* trigonal ordered Hg0.5Zn0.5S (space group No. 156): HSE06 computed band gap 1.4 eV
* 2H-gallium arsenide: r2SCAN+D3(BJ) computed band gap 1.1 eV [observed: GaAs (phase not stated): band gap 1.4 eV (direct, absorption edge)]
* rocksalt sodium bromide (space group No. 225): GW (G₀W₀@PBE) computed band gap 6.6 eV [observed: band gap 7.1 eV]
* trigonal Rb2PdC2 (space group No. 164): GW (G₀W₀@LDA) computed band gap 2.2 eV [observed: optical gap 2.77 eV (at the absorption edge's inflection point, at an unstated temperature, by diffuse reflectance, on a powder)]
* cubic Pb2TiSnO6 (space group No. 225): PBE computed band gap 2.5 eV
* trigonal ordered In0.5Al0.5Sb (space group No. 156), +2% uniaxial strain along [11-20]: r2SCAN computed band gap 0.7 eV
* tetragonal ordered InTe0.6S0.4 (space group No. 139): LDA computed band gap 0.0 eV
* cubic ordered Al0.75Ga0.25As (space group No. 215): HSE06 computed band gap 1.8 eV [observed: Al0.75Ga0.25As (alloy, F-43m): band gap 2.0 eV (300 K, indirect, Schottky barrier photoresponse)]